First-principles data

compound	space group	case	functional	remark	result	experiment
PbI2	-	sheet	GGA-PBE	-	electron effective mass 0.26 m_e	-
cubic SrTiO3	Pm-3m	-4.5% biaxial strain in the (001) plane, other dimensions held	GGA-PBE	-	energy relative to the unstrained cell 75.69 meV/atom; mean in-plane stress, positive in tension -24.47 GPa	-
ordered W₀.₅Mo₀.₅S₂	-	ultrathin sheet, biaxially strained in plane by +0.5%	HSE06@PBE	-	calculated smallest direct gap 2.209 eV	-
SnSi₂	No. 12	+1% [001] uniaxial strain	GGA-PBEsol	-	longest distance from Sn to its first shell of neighbours 2.764 Å; mean transverse strain -0.282 %	-
ZrHf₂Nb₂N₅	No. 160	-	PET-OMAD-S (machine-learned potential)	-	elastic constant C44 194.2 GPa; Poisson's ratio (Hill average) 0.274; longitudinal speed of sound in a polycrystal 6.534 km/s; transverse speed of sound in a polycrystal 3.649 km/s; elastic Debye temperature 542.4 K	-
příbramite (copper antimony diselenide)	-	(010)-plane biaxial strain: -2%	PW91	-	volume 24 Å³/atom	-
AuCoSn₂	No. 156	(0001)-plane biaxial strain: +0.5%	r²SCAN	doubtful: the average over energy may be far from the value at the Fermi level itself, and can even change the other way	density of states within about 0.4 eV of the Fermi level 0.626 states/eV per atom	-
ordered BiIn₀.₅Ga₀.₅O₃	No. 187	-	MACE-MPA-0 (machine-learned potential)	without LO-TO splitting	highest zone-center phonon 594 cm-1	-
In6P2As3Sb	Cm	-	PET-OMAD-S (machine-learned potential)	-	lowest optical phonon at the zone centre (negative if imaginary) 35.93 cm⁻¹	-
AgCdInSb₂	No. 36	(001)-plane biaxial strain: +2%	SCAN	-	density of states within about 0.2 eV of the Fermi level 0.380 states/eV per atom	-
PtAuNi2Si4	Pm	-	SevenNet-0 (machine-learned potential)	-	bulk modulus 135 GPa	-
Mg2ZnO3	P-3m1	+1% uniaxial strain along [0001]	rigid-ion Morse (force field)	without LO-TO splitting	highest zone-center phonon 707 cm-1	-
Sr₃ReH₇	No. 194	-	PET-OMAD-S+D3(BJ) (machine-learned potential)	-	volume 14 Å³/atom	-
ordered AlP₀.₅Sb₀.₅	No. 160	-	HSE06@PBE	-	calculated band gap 1.0 eV	-
In3Ga2AlN6	P3m1	-	GFN1-xTB (tight binding)	-	volume 15 Å³/atom	-
rhombohedral antimony triselenide	-	-	PET-OMAD-S+D3(BJ) (machine-learned potential)	-	elastic constant C44 38.17 GPa	-
HfWO5	Pmn21	-1.5% uniaxial strain along [001]	GGA-PBE	-	electron effective mass 0.82 m_e	-
ordered ZnS₀.₆Se₀.₄	No. 160	-	GGA-PBEsol	-	calculated smallest direct gap 1.379 eV	-
MgLa₂O₄	No. 139	(001)-plane biaxial strain: +1.6%, cell clamped out of plane	GGA-PBEsol	-	calculated band gap 2.5 eV	-
GePbCSn	No. 115	(001)-plane biaxial strain: -1.6%	PET-OMAD-S (machine-learned potential)	-	volume 23 Å³/atom	-
GaAl₂N₃	No. 156	-	optB88-vdW	-	calculated smallest direct gap 3.137 eV	GaAl2N3 (alloy, P63mc): band gap = 4.87 eV (film, optical transmittance and reflectance)
ordered Hf₀.₅Ti₀.₅Si	No. 65	-	LDA	doubtful	mean Fermi velocity 3.724 10⁵ m/s	-
YSc₃Sb₄	No. 166	-	r²SCAN	-	density of states within about 0.2 eV of the Fermi level 0.140 states/eV per atom	-
Ruddlesden-Popper strontium orthotitanate	-	(100)-plane biaxial strain: +1.5%, cell clamped out of plane	rigid-ion Morse (force field)	without LO-TO splitting	highest zone-center phonon 675 cm-1	unstrained Sr2TiO4 (I4/mmm): highest zone-centre phonon = 578 cm⁻¹ (powder, Raman)
Rb₂CsScF₆	No. 87	(110)-plane biaxial strain: -1.2%	LDA	-	electron effective mass 0.49 m_e	-
ordered Hf₀.₅Ti₀.₅O₂	No. 14	-	r²SCAN	-	calculated smallest direct gap 2.774 eV	-
C15 HfV₂	-	(001)-plane biaxial strain: +2%	SevenNet-0 (machine-learned potential)	-	volume 16 Å³/atom	unstrained HfV2 (Fd-3m): volume = 16.87 Å³/atom (diffraction)
InGe₂SbS₅	-	ultrathin sheet, biaxially strained in plane by +3.6%	MACE-MPA-0 (machine-learned potential)	-	energy relative to the unstrained cell 16.88 meV/atom; mean in-plane stress, positive in tension 4.929 N/m	-
Rb₂FBr	No. 127	at a pressure of 4 GPa	LDA+SOC	-	calculated smallest direct gap 3.792 eV	-
TiW	No. 65	-	GGA-PBE	-	lowest optical phonon at the zone centre (negative if imaginary) 148.2 cm⁻¹	-
hexagonal niobium diboride	-	(0001)-plane biaxial strain: +2.4%, cell clamped out of plane	optB88-vdW	-	lowest optical phonon at the zone centre (negative if imaginary) 375.8 cm⁻¹	-
niobium phosphide	No. 194	initialized in the wurtzite phase	WC	-	density of states within about 0.2 eV of the Fermi level 0.497 states/eV per atom; mean Fermi velocity 4.330 10⁵ m/s	-